Simulation summary

r2SCAN gives tetragonal AlNbW6 (P4/mmm, No. 123) (+0.8% biaxial strain in the (001) plane) a theoretical band gap of 0.0 eV. SOGGA predicts that orthorhombic dichromium boride (Fddd, No. 70) has a theoretical band gap of 0.0 eV. Measurements on it find a band gap of 0 eV (a metal, no gap). PBEsol predicts that tetragonal strontium orthoplumbate (I4/mmm, No. 139) (on the lattice of Sr2SnO4) has a theoretical band gap of 1.5 eV. In the lab, Sr2PbO4 (Pbam) shows an optical gap of 1.75 eV (roughly, at room temperature, by diffuse reflectance, on a powder). PBEsol+DMFT predicts that Ta2V (I4/mmm) has a theoretical band gap of 0.0 eV. HSE06 predicts that rhombohedral Ag8In3Sn (R3m, No. 160) (on the lattice of Cu8In3Sn) has a theoretical band gap of 0.0 eV. GW (G0W0 from r²SCAN) gives orthorhombic As2BGa2P (Imm2, No. 44) a theoretical band gap of 1.0 eV. vdW-DF2 gives cubic uranium metal (Im-3m, No. 229) a theoretical band gap of 0.0 eV. Experiment gives U (Im-3m) a band gap of 0 eV (γ (bcc), a metal, no gap). HSE06 gives Sr3MoO6 (C2/m) a theoretical band gap of 3.7 eV.